Simulation summary

* Ca3Ag3SbP2 (P-62m): r²SCAN+D3(BJ) volume per atom 21.1 A^3/atom
* HP3-silicon(IV) sulfide: GGA-PBE volume per atom 23.3 A^3/atom; vs experiment: volume = 21.34 Å³/atom (diffraction)
* K2Na4MnCl8 (I4/mmm): PET-OMat-S (machine-learned potential) volume per atom 27.7 A^3/atom
* tetradymite-type Bi2SeTe2: r²SCAN+D3(BJ) volume per atom 32.9 A^3/atom